DFT results

| Formula | Symmetry | Case | Theory | Result | experiment |
|---|---|---|---|---|---|
| CuAu-ordered Ga2SbAs | - | - | PBE | compression modulus 51 GPa | - |
| Be2TeSe | Cm | - | LDA | enthalpy of mixing ΔH_mix from the F-43m end members BeSe and BeTe 27.58 meV/atom | - |
| PbFCl-type barium hydride chloride | - | (100) surface plane, 4.4 Å thick film | PBE | ionization potential 5.7 eV | - |
| alpha-GeTe | R3m | (11-20) surface, 6.3 Å film | PW91 | surface energy σ 0.3 J/m2 | - |
| Zr2CN | R-3m | Si substituting for C, 1 in 8 | r2SCAN | substitution energy E_sub 3.5 eV | - |
| corundum-type diindium trioxide | - | (0001) surface plane, 9.7 Å thick film | LAK | calculated Eg (direct) 2.086 eV | bulk In2O3 (cubic bixbyite, Ia-3): band gap 2.9 eV |
| PtNiGeSi | P4mm | - | PBE | D(E) averaged from about 0.2 eV below to about 0.2 eV above EF 0.264 states/eV per atom; mean magnitude of the group velocity on the Fermi surface 6.103 10⁵ m/s; polycrystalline shear modulus in the Voigt-Reuss-Hill approximation 50.12 GPa; polycrystalline Young's modulus (Hill) 135.1 GPa; C11 172.8 GPa; C12 143.5 GPa | - |
| In3GaSe3S | Pm | 2D form, 2-layer | PET-OMat-S+D3(BJ) (machine-learned potential) | cleavage energy Ecl 0.3 J/m2 | - |